crystal  symmetry  system  functional  V/N [Å^3/atom]  experiment
Pt6InAl  P4/mmm  -  PBEsol  15.2  -
CdPO2F  P21/m  -  vdW-DF2  15.5  -
K2TeCl4Br2  I4/mmm  -  vdW-DF-cx  30.9  -
Ba4Zr3TiO12  P4/mmm  at p = 2 GPa  PBEsol  14.0  -
Pb2HFBr2  P-4m2  -  r2SCANh  22.1  -
SrPbW2O8  I-4  -  PET-MAD-S 1.6 (machine-learned potential)  14.8  -
C28H30O2S2  P-1  at p = 1 GPa  rVV10  8.7  C28H30O2S2 (P-1) at ambient pressure: volume 9.95 Å³/atom (293 K, diffraction)
LaMnNP  P4/nmm  spins alternating (110) planes  r2SCAN  15.0  -